{"formula": "monoclinic CuO", "case": "temperature: 300, grain: 50", "xc": "r2SCAN+U", "remark": "without scattering by spins", "r2SCAN+U Boltzmann-transport lattice thermal conductivity κl along the highest-κ direction at room temperature [W m⁻¹ K⁻¹]": 68.93, "orientation-averaged κph at room temperature with all elements monoisotopic (Boltzmann transport, r2SCAN with a Hubbard U correction) [W m⁻¹ K⁻¹]": 55.62, "a-axis lattice thermal conductivity κ_lat at room temperature (r2SCAN+U, phonon BTE) [W m⁻¹ K⁻¹]": 67.61, "lattice thermal conductivity along the b axis at room temperature (BTE, r2SCAN+U) [W m⁻¹ K⁻¹]": 57.68, "phonon thermal conductivity in the c direction at room temperature from the BTE with r2SCAN+U force constants [W m⁻¹ K⁻¹]": 36.49, "experimental value": "thermal conductivity 13.5 W/(m K) (298 K), thermal conductivity 17.65 W/(m K) (300 K)"}
{"formula": "orthorhombic IrBaCs2", "sg": "Cmcm", "case": "(0 3 1) face", "xc": "r2SCAN+rVV10", "WF [eV]": 2.06}
{"formula": "CrTiO2N", "sg": "Cc", "xc": "DFT-PBEsol", "mass per unit volume [g/cm3]": 4.99, "ΔE vs. competing phases [meV per atom]": 158}
{"formula": "tetragonal TiScN2", "sg": "I41/amd", "case": "spin-orbit: if heavy", "xc": "isotropic Eliashberg theory in r2SCAN", "isotropic Eliashberg Tc (r2SCAN, SOC-corrected where applicable) [K]": 4.9}
{"formula": "rhombohedral Al4Ga4Cu3Ni", "sg": "R3m", "xc": "r2SCAN, for the best-conducting or the mean polarisation", "energy of the first plasmon for the polarisation of highest conductivity or averaged over polarisations [eV]": 15.13}
{"formula": "monoclinic ScLuBr4Cl2", "sg": "C2/m", "xc": "r2SCAN+rVV10", "bulk elastic modulus [GPa]": 20}
{"formula": "monoclinic NiBiAg3O6", "sg": "C2", "xc": "r2SCAN+U", "calculated band gap [eV]": 0.84}
{"formula": "orthorhombic ReW2Ti", "sg": "Pmma", "xc": "DFT-r2SCAN", "modulus of rigidity [GPa]": 129, "modulus of elasticity in tension [GPa]": 334}
{"formula": "tolbachite (CuCl2)", "xc": "DFT-HSE06", "calculated band gap [eV]": 2.88}
{"formula": "cubic Sn3Ac", "sg": "Fm-3m", "xc": "DFT-r2SCAN", "average volume per atom [A^3/atom]": 30.3}
{"formula": "cubic antiperovskite Sr3SbN", "xc": "r2SCAN+rVV10", "bulk elastic modulus [GPa]": 52}
{"formula": "MoO3-II", "sg": "P21/m", "case": "orbitals: Mo O", "xc": "r2SCAN+rVV10", "proportion of molybdenum d states at the conduction-band edge of an isolated monolayer [%]": 70, "O s-orbital character of the CBM in the freestanding monolayer [%]": 0.00, "O p contribution to the monolayer conduction band minimum [%]": 29}
{"formula": "rhombohedral SnIn3O6", "sg": "R-3", "case": "(21-34) face", "xc": "DFT-r2SCAN", "WF [eV]": 4.18}
{"formula": "cubic SnO2", "sg": "Fd-3m", "xc": "r2SCAN+rVV10", "average volume per atom [A^3/atom]": 28.6, "experimental value": "SnO2 (P42/mnm): volume 11.97 Å³/atom (diffraction)"}
{"formula": "trigonal TiPt2O6", "sg": "P-31m", "xc": "r2SCAN+rVV10", "r2SCAN phonon thermal conductivity in the a direction at room temperature from Boltzmann transport theory [W m⁻¹ K⁻¹]": 17.20, "b-axis lattice thermal conductivity at room temperature from the Boltzmann transport equation with r2SCAN [W m⁻¹ K⁻¹]": 17.20, "c-axis phonon thermal conductivity κph at room temperature (Boltzmann transport equation, r²SCAN meta-GGA) [W m⁻¹ K⁻¹]": 3.60, "phonon mean-free-path at a normalised accumulated thermal conductivity of 0.5 at room temperature (Peierls–Boltzmann equation, r²SCAN) [nm]": 42.6, "average LTC at room temperature excluding isotope scattering, from r2SCAN Boltzmann transport calculations [W m⁻¹ K⁻¹]": 12.70, "largest principal value of the lattice thermal conductivity tensor at room temperature calculated with the r²SCAN functional [W m⁻¹ K⁻¹]": 17.20}
{"formula": "rhombohedral ordered Ba0.5Ca0.5LaOF3", "sg": "R3m", "xc": "DFT-r2SCAN", "mass per unit volume [g/cm3]": 5.13, "ΔE vs. competing phases [meV per atom]": 32, "energy of cohesion [eV/atom]": 6.07}
{"formula": "tetragonal Si2C", "sg": "P43212", "xc": "r2SCANh", "electronic dielectric constant": 12.96, "lowest optical phonon frequency at Γ [1/cm]": 189, "highest zone-centre vibrational frequency including the LO shift [1/cm]": 858}
{"formula": "orthorhombic V2O3", "sg": "Ibca", "xc": "r2SCAN+U", "calculated Kane energy EP of the lowest direct interband transition [eV]": 0.00, "calculated absorption onset relative to the band gap [eV]": 0.29, "optical anisotropy Δn (589 nm)": 0.133, "refractive index n (λ = 589 nm)": 2.37}
{"formula": "T′-phase CuLa2O4", "case": "start: r²SCAN", "xc": "spin-polarised G₀W₀@r2SCAN", "r²SCAN-based G₀W₀ offset of the lowest unoccupied d level above the conduction band edge [eV]": 0.00}
{"formula": "Pr5OsTl2", "sg": "Pbam", "xc": "DFT-r2SCAN", "remark": "4f moments left out", "magnetic moment [μB per atom]": 0.00}
{"formula": "tetragonal PbTc4Mo3Zr2", "sg": "P4/mmm", "xc": "DFT-PBEsol", "magnetic moment [μB per atom]": 0.00}
{"formula": "Ag2CoFeO4", "sg": "R-3m", "case": "gap: HSE06, wavelength: 193, thickness: 500", "xc": "an independent-particle absorption spectrum (r2SCAN+U, shifted to HSE06's gap)", "calculated absorption onset relative to the band gap [eV]": 0.28, "refractive index n (λ = 193 nm)": 1.72, "optical anisotropy Δn (193 nm)": 0.503}
{"formula": "orthorhombic CdPtNiMgCa8", "sg": "Imm2", "xc": "DFT-r2SCAN", "E_form [eV/atom]": -0.29}
{"formula": "rhombohedral VLiCl6", "sg": "R-3", "case": "(10-17) face", "xc": "r2SCAN+rVV10", "surface formation energy [J/m2]": 0.20}